At the rVV10 level, monoclinic SnGe<sub>3</sub>SeTe<sub>3</sub> (space group Pm) (ε<sub>biax</sub> = -0.5% in the (001) plane) shows a volume per atom of 29.7 Å³/atom.
According to PET-OMAD-S (machine-learned potential), tetragonal cesium lithium chloride (CsLi<sub>2</sub>Cl<sub>3</sub>) (space group P-4m2) has a volume per atom of 24.5 Å³/atom.
At the DFT (r2SCAN) level, In4GaAlNP5 (space group Cm) shows a volume per atom of 22.1 Å³/atom.
At the r²SCAN+SOC level, tetragonal silver bismuth telluride (Ag<sub>3</sub>BiTe<sub>4</sub>) (space group I4/mmm) shows a volume per atom of 27.4 Å³/atom.
According to PET-OMAD-S (machine-learned potential), La2PdZn (space group Amm2) (remark: doubtful: it relaxed to a cell whose proportions differ from the given one's by over 8%) has a volume per atom of 25.1 Å³/atom.
According to PET-OMAD-S (machine-learned potential), InZnGaAl2 (space group I4mm) has a volume per atom of 19.0 Å³/atom.
At the r²SCAN+D3(BJ)-ATM level, hexagonal strontium mercury oxide (SrHgO<sub>2</sub>) (space group P6<sub>3</sub>/mmc) shows a volume per atom of 20.0 Å³/atom. Experimentally, SrHgO2 (P3221) has a volume of 20.14 Å³/atom (diffraction).
According to HISS, trigonal Mg<sub>2</sub>Hg<sub>2</sub>SSe<sub>3</sub> (space group P3m1) (ε<sub>biax</sub> = -3% in the (10-10) plane) has a volume per atom of 25.8 Å³/atom.
According to r²SCAN+SOC, tetragonal BaCaPF (space group P4/nmm) has a volume per atom of 25.8 Å³/atom.
According to DFT (LDA), TiSTe (space group P3m1) has a volume per atom of 22.0 Å³/atom.
At the DFT (r2SCAN) level, orthorhombic tantalum molybdenum silicide (TaMoSi) (space group Fmmm) shows a volume per atom of 15.2 Å³/atom.
According to rVV10, La2GaAl (space group R3m) has a volume per atom of 27.6 Å³/atom.
At the SG4 level, Be2GeSiP4 (space group I-4) shows a volume per atom of 16.7 Å³/atom.
At the MACE-MPA-0 (machine-learned potential) level, monoclinic RbH<sub>2</sub>PO<sub>3</sub>S (space group Cm) shows a volume per atom of 16.2 Å³/atom.
At the MS1 level, rhombohedral intermetallic Nb<sub>2</sub>V<sub>3</sub>Fe (space group R-3m) (ε<sub>biax</sub> = -1.5% in the (0001) plane) shows a volume per atom of 14.3 Å³/atom.
According to DFT (r2SCAN), NbRu2 (space group P63/mmc) has a volume per atom of 14.9 Å³/atom.
At the rVV10 level, orthorhombic SiSe<sub>2</sub> (space group Ibam) (remark: doubtful: it relaxed to a cell whose proportions differ from the given one's by over 8%) shows a volume per atom of 28.2 Å³/atom. In the lab, it shows a volume of 28.28 Å³/atom (diffraction).
At the HISS level, monoclinic Al<sub>4</sub>N<sub>3</sub>As (space group Cm) shows a volume per atom of 12.8 Å³/atom.
At the vdW-DF2 level, monoclinic barium vanadium oxide (Ba<sub>2</sub>V<sub>2</sub>O<sub>7</sub>) (space group C2/m) shows a volume per atom of 19.5 Å³/atom.
According to PET-OMat-S (machine-learned potential), rhombohedral InGa<sub>4</sub>As<sub>2</sub>Sb<sub>3</sub> (space group R3m) has a volume per atom of 28.7 Å³/atom.
At the rMS-RPBEl level, D03 Fe<sub>3</sub>Ga (at 2 gigapascals) shows a volume per atom of 11.8 Å³/atom. In experiments on Fe3Ga (Pm-3m) at ambient pressure, the volume is 12.45 Å³/atom (diffraction).
At the hybrid DFT (HSE06) level, L11 PtCu (space group R-3m) (at 9 gigapascals) shows a volume per atom of 13.2 Å³/atom.
At the MACE-MPA-0 (machine-learned potential) level, monoclinic zirconium scandium gallium carbide (Zr<sub>6</sub>ScGa<sub>2</sub>C<sub>3</sub>) (space group C2/m) shows a volume per atom of 17.6 Å³/atom.
At the LAK level, cubic scandium platinum arsenide (ScPtAs) (space group F-43m) shows a volume per atom of 19.8 Å³/atom.